HfSSe, two-dimensional crystal, uniaxial ε = -1.6% along the shortest lattice translation by LDA → computed band gap 0.40 eV
trigonal Hg$_3$Se$_2$Te in P$\bar{3}$m1 by WC → computed band gap 0.00 eV
BaSrZr2O6 in P4/mmm by PBE0@PBE → computed band gap 5.81 eV
MgZn2O3 in Cmc21, +3% biaxial strain in the (001) plane by HSE06@PBE → computed band gap 3.05 eV [experimental value: MgZn2O3 (alloy, P63mc): band gap 3.99 eV (film, optical transmission)]
trigonal Zn$_4$S$_2$SeTe in P3m1 by HSE06 → computed band gap 1.31 eV
shandite Ni$_3$Pb$_2$S$_2$ by HSEsol → computed band gap 0.00 eV
tetragonal KYZr$_2$O$_6$ in P4/mmm by r²SCAN → computed band gap 3.26 eV
trigonal PbAs$_2$O$_6$ in P$\bar{3}$1m by HSE06 → computed band gap 3.38 eV
KInP2S7 in C2, -1.5% biaxial strain in the (001) plane by HSE06@PBE → computed band gap 3.08 eV
orthorhombic LaNiAl$_2$ in Cmmm, biaxially strained by +0.75% in the (001) plane by vdW-DF-cx → computed band gap 0.00 eV
cubic CsNaNiF$_6$ in F$\bar{4}$3m by mBJ → computed band gap 4.06 eV
Zn2GeSiN4 in P21, -3% uniaxial strain along [100] by PBE+D3 → computed band gap 2.56 eV
CaPbTi2O6 in Pmm2, -2.25% uniaxial strain along [010], other dimensions held by PBEsol → computed band gap 2.35 eV
tetragonal LuIn$_2$Al in P4/mmm, with the lattice vectors of LuIn$_2$Ga by revTPSS → computed band gap 0.00 eV
WSe$_2$, two-dimensional crystal, with the lattice vectors of WS$_2$ by HSE06 → computed band gap 2.02 eV
hexagonal Mo$_2$SeTe$_3$ in P$\bar{6}$m2, biaxially strained by -3% in the (0001) plane by rev-vdW-DF2 (remark: doubtful: the gap is so narrow that the bands may be crossed or inverted) → computed band gap 0.12 eV
KPdIn in F-43m, at 1.5 GPa by PBE → computed band gap 0.00 eV
trigonal PbGeSi$_2$O$_8$ in P3m1 by PBEsol+U → computed band gap 0.90 eV
cubic perovskite BaMoO$_3$ by RPBE → computed band gap 0.00 eV
orthorhombic Li$_2$MnO$_2$ in Immm by HSEsol (remark: not the ground state; doubtful: the run may have ended in a false, metastable or unconverged electronic or spin state) → computed band gap 1.41 eV
trigonal ZrPt$_2$Se$_6$ in P$\bar{3}$m1 by PBE → computed band gap 0.00 eV
rutile-type ZrO$_2$ by SCAN → computed band gap 4.03 eV [experimental value: ZrO2 (P21/c): band gap 5.5 eV]
monoclinic HfZr$_2$N$_3$ in C2/m, [100]–[010] shear strain: +6.75% by AM05 → computed band gap 0.00 eV
trigonal HfZrS$_4$ in P$\bar{3}$m1, biaxially strained by -1.6% in the (0001) plane by GW (G0W0 from PBE) → computed band gap 1.41 eV